Calculated properties

crystal & space group & system & theory & volume [Å³ per atom] & experiment \\
\hline
OsRuB4 & Pmm2 & - & PBEsol & 8.9 & - \\
B2 AlCo & Pm-3m & - & optB86b-vdW & 11.4 & - \\
ordered Sc$_{0.5}$In$_{0.5}$N & Pmn2$_{1}$, No. 31 & [001] axis strained uniaxially by +1.6% & MACE-MPA-0 (machine-learned potential) & 15.5 & - \\
calcite-type gallium borate & - & (0001) biaxial strain, ε = +1.5% & PET-OMat-S (machine-learned potential) & 9.1 & unstrained GaBO3 (R-3c): volume 8.53 Å³/atom (100 K, diffraction) \\
Zr$_{3}$Si$_{3}$N$_{8}$ & P$\bar{6}$, No. 174 & - & PBEsol & 13.5 & - \\
Sc-Ag compound ScAg$_{2}$ & P6/mmm, No. 191 & pressurized to 3 GPa & PBEsol & 17.8 & - \\
Na3As-type sodium antimonide & - & (0001) biaxial strain, ε = -1.5% & PET-OMAD-S (machine-learned potential) & 28.1 & unstrained Na3Sb (P63/mmc): volume 29.48 Å³/atom (diffraction) \\
ordered CdSe$_{0.5}$Te$_{0.5}$ & P3m1, No. 156 & - & MACE-MPA-0+D3(BJ) (machine-learned potential) & 32.0 & - \\